Computed values

tetragonal Cr2Mn3In (P4/mmm) by SOGGA -> atomic volume 12.1 A^3/atom
tetragonal ordered Mg0.5Cd0.5Te (P4/mmm), superlattice with 1/1 periodicity by MACE-MPA-0 (machine-learned potential) -> atomic volume 28.1 A^3/atom
monoclinic InBiV2O8 (P2/c), superlattice with 2/2 periodicity by r²SCAN -> atomic volume 11.8 A^3/atom
SnGeO4 (I-4m2) by HSE -> atomic volume 11.9 A^3/atom
InTe (P63/mmc) by WC -> atomic volume 29.4 A^3/atom [expt.: InTe (Fm-3m): volume 29.22 Å³/atom (diffraction)]
YLuGe2 (Pbcm), 2 + 2 superlattice by r²SCAN -> atomic volume 21.9 A^3/atom
monoclinic ordered Ti3Te0.5S0.5 (C2/m), superlattice with 2/2 periodicity by PET-OMAD-S (machine-learned potential) -> atomic volume 16.3 A^3/atom
monoclinic ordered Hf0.5Ti0.5Te2 (P2/m) by rev-vdW-DF2 -> atomic volume 28.1 A^3/atom